First-principles data

formula  symmetry  system  method  result  measured
cubic TbScSe2  No. 227  -  r²SCAN  E_form -1.91 eV/atom  -
rhombohedral SiP3H  No. 146  -  r²SCAN  density 2.29 g cm⁻³; formation energy with respect to competing phases 122 meV/atom; cohesive energy E_c 3.42 eV/atom  -
cubic Co4Be3Al  No. 229  -  r²SCAN  E_form -0.20 eV/atom  -
monoclinic Si13As9  No. 10  -  HSE  theoretical VBM–CBM gap 1.54 eV  -
tetragonal CsMnBi  No. 129  -  r2SCAN+rVV10  largest atomic magnetic moment 4.38 μ_B; saturation magnetisation μ_0M_s 0.00 T; energetic preference for ferromagnetism over the lowest-lying alternative ordering -202 meV per magnetic atom  ordered moment 4.33 μB (powder, for Mn, 8.5 K, neutron diffraction)
tetragonal Ca2V2O7 (calcium pyrovanadate)  No. 92  (2 0 1) surface plane  r²SCAN  surface energy per unit area 0.74 J/m^2  -
hexagonal CoCu3  No. 187  -  r²SCAN  cell volume per atom 11.3 Å3/atom  -
Ag  Pnnm  temperature: 300, phases: crystal  r²SCAN  DFT-MD volume of the crystalline solid at room temperature 17.77 Å3/atom  -
monoclinic Pb2SnGeTe4  No. 8  -  HSE  theoretical minimum vertical gap between the valence and conduction bands 0.93 eV; formation energy with respect to competing phases 26 meV/atom  -
cubic AgZn3  No. 221  -  r²SCAN  magnetization M 0.00 Bohr magnetons per atom  -
Rb4Zn9Sb14  C2/c  -  HSE  E_form -0.23 eV/atom  -
orthorhombic LiScPt(1 3 0) surface  No. 63  -  r2SCAN+rVV10  electron work function 3.65 eV  -
Fe2Co3Al  P4/mmm  -  phonons alone in PBEsol, with the spins held in order, at 300 K  electron-phonon resistivity ρ_e-ph at room temperature 5.14 μΩ cm; electronic mean free path ℓ (300 K, phonon scattering only) 30.3 nm  -
AcHO  F-43m  (110) surface  r²SCAN  surface energy per unit area 0.75 J/m^2  -
trigonal TlAlW2O8  No. 164  -  r2SCAN+rVV10  density 6.24 g cm⁻³; formation energy with respect to competing phases 45 meV/atom; cohesive energy E_c 6.17 eV/atom  -
As2O2S  P1  -  r2SCAN+rVV10  cell volume per atom 20.8 Å3/atom  -
In3GaN4  Pmn21  -  r2SCAN+rVV10  density 6.81 g cm⁻³; formation energy with respect to competing phases 14 meV/atom; cohesive energy E_c 4.03 eV/atom  -
Hf3Sb2O9  C2  -  r²SCAN  E_form -2.80 eV/atom  -
tetragonal ErPtGa5  No. 123  -  linear response in r2SCAN  electron-phonon mass enhancement parameter λ at the r2SCAN level 0.60  -
hexagonal Ca6LaPt3  No. 186  -  r²SCAN  magnetization M 0.00 Bohr magnetons per atom  -
monoclinic KTlMoO4(1 1 -1) surface  No. 12  -  r2SCAN+rVV10  surface energy per unit area 0.33 J/m^2  -
tetragonal SrN2 (strontium diazenide)  No. 139  -  r²SCAN  cell volume per atom 15.4 Å3/atom  -
orthorhombic Mg4BeSi10O25  No. 37  -  r²SCAN  density 2.37 g cm⁻³; formation energy with respect to competing phases 42 meV/atom; cohesive energy E_c 6.21 eV/atom  -
hexagonal MgZn3O4  No. 186  -  r²SCAN  modulus of rigidity (G) 44 GPa; modulus of elasticity in tension 119 GPa  -